Ti3Pt5 (Ibam): theory against experiment

Volume
- measured: 15.21 Å³/atom (diffraction)
- calculated, r²SCAN: 15.38 Å³/atom
- calculated, PBE: 15.66 Å³/atom